Computed values

CrB-type YGe
functional: r²SCAN
cell length a: 4.280 Å
b lattice parameter: 10.73 Å
c lattice constant: 3.958 Å
theoretical density: 5.900 g/cm3
avg. NN distance r_NN: 2.829 Å
shortest center-to-vertex distance in the Ge coordination polyhedron: 2.687 Å
expt.: a = 4.262, b = 10.694, c = 3.941 Å (powder, diffraction, on the paper's own axes)